rVV10 run on RuIr(11-20) surface in P-6m2, No. 187, 6.8 Å thick finished: calculated band gap = 0.00 eV
HSE run on ordered Zn0.75Cd0.25Te in P-43m, No. 215 finished: calculated band gap = 2.09 eV
GGA-PBE run on MoWSi4 in P4/nmm finished: calculated band gap = 0.00 eV
RPBE run on ScInSi2O7 in C2 finished: calculated band gap = 3.88 eV
HSEsol run on Bi2Te3 in R-3m, No. 166 finished: calculated band gap = 0.55 eV [measured: band gap 0.13 eV (trigonal)]
GGA-PBE run on TaPO5, (100) film, about 10 Å thick (on the ordered crystal's own axes), with Se for the outermost O finished: calculated band gap = 0.68 eV
HSE06@PBE run on AlBP2, 2D form finished: calculated band gap = 2.30 eV
PBE+D3(BJ) run on δ-GaSe in P63mc finished: calculated band gap = 0.82 eV [measured: GaSe (P63mc): band gap 3.5 eV (film, 1 layer, 77 K, scanning tunnelling spectroscopy)]
HSE06@PBE run on BaSnS2 in P21/c finished: calculated band gap = 2.31 eV [measured: band gap 2.4 eV (monoclinic)]
HSE06@PBE run on SnS2(001) surface in Fd-3m, No. 227, 10.5 Å thick finished: calculated band gap = 1.75 eV [measured: bulk SnS2 (hexagonal, P-3m1): band gap 2.3 eV]
HSE06@PBE run on InAlO3(10-10) surface in P63/mmc, No. 194, 11.3 Å thick finished: calculated band gap = 2.91 eV
optB88-vdW run on HfZrTiN3(11-20) surface in P3m1, No. 156, 7.8 Å thick finished: calculated band gap = 0.00 eV
r2SCAN+SOC run on ordered Sn0.5Ge0.25Si0.25 in Pmm2, No. 25 finished: calculated band gap = 0.00 eV
PBE+D3 run on Bi2Sb2S3Te3 in Cm, No. 8 finished: calculated band gap = 0.43 eV
GGA-PBE run on NaLiCO3 in C2/m, No. 12 finished: calculated band gap = 4.20 eV
HSE06@PBE run on GaAlAsSb(010) surface in Cm, No. 8, 4.2 Å thick finished: calculated band gap = 2.25 eV